{"compound": "Mo2W", "space_group": "Cmmm", "system": "(010) face, 13.2 Å film", "method": "DFT-PBEsol", "work function Φ [eV]": 4.99}
{"compound": "ordered Sn0.5Ge0.5Se", "space_group": "Pmn2_1", "method": "DFT (LDA)", "remark": "doubtful: it includes the strain energy of another functional's geometry", "E_form [eV per atom]": -0.30}
{"compound": "α-quartz SiO2", "space_group": "P3121", "method": "Tersoff (force field)", "volume [Å³ per atom]": 13.7, "expt.": "volume 12.55 Å³/atom (diffraction)"}
{"compound": "B1 lead(II) selenide", "system": "(110) face, 8.6 Å film", "method": "HSEsol", "CBM depth below vacuum [eV]": 3.53, "expt.": "PbSe (Fm-3m): electron affinity 4.2 eV"}
{"compound": "ZnBe3O4", "space_group": "Amm2", "method": "mBJ", "computed band-gap energy [eV]": 5.31}
{"compound": "CdHgBe3Se5", "space_group": "Imm2", "system": "neutral Se vacancy (site 5 of 5), 50-atom cell", "method": "r2SCAN0", "computed maximum gap around the Fermi energy [eV]": 3.098, "computed HOMO-LUMO energy gap ΔE_HL [eV]": 3.098}
{"compound": "ordered BaTe0.25Se0.75", "space_group": "Pm-3m", "method": "PBE+D4", "effective mass of electrons [m0]": 0.40}
{"compound": "m-hafnia", "system": "neutral O vacancy defect (Vac_O) (4-fold site), 24-atom cell", "method": "AM05", "computed maximum gap around the Fermi energy [eV]": 2.107, "computed HOMO-LUMO energy gap ΔE_HL [eV]": 1.290, "expt.": "undoped HfO2 (monoclinic, P21/c): band gap 5.7 eV"}
{"compound": "BiSrBa3Sb", "space_group": "Imm2", "method": "DFT (LDA)", "E_form [eV per atom]": -0.96}
{"compound": "ZnLiKS2", "space_group": "I-4m2", "system": "(100) face, 5.9 Å film", "method": "PBE0@PBE", "CBM depth below vacuum [eV]": 2.57}
{"compound": "TaTiSr2O6", "space_group": "P4/mmm", "system": "substitutional Bi on the Sr site (Bi_Sr), 12.5% Bi", "method": "DFT-PBEsol", "N(E) within ~0.4 eV of E_F [states/eV per atom]": 0.252}
{"compound": "B19 IrW", "system": "(001) face, 19.4 Å film", "method": "optB86b-vdW", "remark": "doubtful: it includes the strain energy of another functional's geometry", "γ_surf [J/m²]": 2.90}